DFT results

When the (101) facet of Ruddlesden-Popper Sr₃Fe₂O₆ (3.7 Å slab) is calculated with HSEsol (remark: not the ground state), the net magnetization is 0.91 μB per atom.
We ran r2SCAN+rVV10 on FePt₂ (space group P6̄2m) and found that its net magnetization is 1.33 μB per atom.
When NaCl-type thulium monosulfide is calculated with GGA-PBEsol, the net magnetization is 0.59 μB per atom.
We ran optB88-vdW on FeCoNi₂ (space group P3̄m1) and found that its net magnetization is 1.36 μB per atom.
We ran GGA-PBEsol on the (100) facet of LuVO₃ perovskite (11.1 Å slab) and found that its net magnetization is 0.40 μB per atom.
In experiments on UAsS (P4/nmm), the saturation moment per atom is 0.39 μB (4.2 K, spontaneous moment from easy-axis magnetisation). We ran GGA-PBEsol on UAsS (space group I4/mmm) and found that its net magnetization is 0.70 μB per atom.
We ran PBEsol+D3(BJ) on CeAgGe (space group P6₃mc) and found that its net magnetization is 0.32 μB per atom.
We ran GGA-PBEsol on Sr₂Ru₃O₈ (space group C2/m) and found that its net magnetization is 0.09 μB per atom.
When the (110) surface of Y2RuCo (space group Fm-3m) (7.1 Å film) is calculated with WC, the net magnetization is 0.26 μB per atom.
We ran PBEsol+SOC on CeIr₂Sn₂ (space group P4/nmm) and found that its net magnetization is 0.12 μB per atom.
When the (112̄0) facet of NiAgCu₃ (space group R3m) (6.5 Å slab) is calculated with r²SCAN, the net magnetization is 0.14 μB per atom.
We ran r²SCAN on the (101) surface of MnIr2Al3 (space group P4/mmm) (11.2 Å film) and found that its net magnetization is 0.52 μB per atom.
When the (10-10) surface of AuCrTe2 (space group R-3m) (6.8 Å film) is calculated with HSE06, the net magnetization is 0.82 μB per atom.
We ran r²SCAN on the (110) facet of FeCo₆Ni₂ (space group Immm) (9.3 Å slab) and found that its net magnetization is 1.75 μB per atom.
When LaCo₂GeN (space group Cmcm) is calculated with r²SCAN, the net magnetization is 0.49 μB per atom.
When the (001) facet of Ni₈Te (space group I4/mmm) (5.4 Å slab) is calculated with GGA-PBEsol, the net magnetization is 0.39 μB per atom.
When MnNb₂S₆ (space group C2/m) is calculated with r²SCAN (remark: not the ground state), the net magnetization is 0.32 μB per atom.
We ran GGA-PBEsol on the (112̄0) facet of Pt₃Ni₄ (space group R3̄m) (6.6 Å slab) and found that its net magnetization is 0.54 μB per atom.
When a (100) film of scandium nickel borocarbide (~8 Å thick, indexed on the ordered crystal's axes, outermost Ni replaced by Cu) is calculated with GGA-PBEsol, the net magnetization is 0.03 μB per atom.
We ran GGA-PBEsol on Fe₂Co (space group Fmmm) and found that its net magnetization is 2.23 μB per atom.
We ran r²SCAN on a (110) film of thorium monoantimonide (about 11 Å thick, with cerium in place of the outermost thorium) and found that its net magnetization is 0.49 μB per atom.
We ran HSE06 on TiIr₂RhAl₄ (space group R3̄m) (remark: not the ground state) and found that its net magnetization is 0.22 μB per atom.
When a sheet of Zr3VTe8 (space group R-3m) (2 layers) is calculated with HSE06+D3(BJ), the net magnetization is 0.15 μB per atom.
We ran LDA on a (100) film of SrCo2Ga2 (about 10 Å thick) and found that its net magnetization is 0.11 μB per atom.
When SrCuMnSe3 (space group Cmcm) is calculated with r²SCAN, the net magnetization is 0.67 μB per atom.
We ran HSE06 on the (110) facet of Rb₃CrH₆ (space group Fm3̄m) (9.3 Å slab) and found that its net magnetization is 0.30 μB per atom.
When the (001) facet of MoSn₂O₆ (space group P4₂/mnm) (19.4 Å slab) is calculated with GGA-PBEsol, the net magnetization is 0.07 μB per atom.
We ran LDA+SOC on the (100) facet of Fe₂NiGa (space group I4/mmm) (3.5 Å slab) and found that its net magnetization is 1.33 μB per atom.
When the (112̄0) facet of Ba₂RhNi (space group R3m) (4.2 Å slab) is calculated with GGA-PBEsol, the net magnetization is 0.13 μB per atom.
We ran GGA-PBEsol on the (101̄0) facet of Fe₂Co₃Ge (space group P3̄m1) (3.4 Å slab) and found that its net magnetization is 1.68 μB per atom.
We ran r²SCAN on GdCuO₃ (space group Pnma) and found that its net magnetization is 1.40 μB per atom.
When the (010) surface of CuMnBiSe3 (space group P21/m) (5.9 Å film) is calculated with GGA-PBEsol (remark: not the ground state), the net magnetization is 0.61 μB per atom.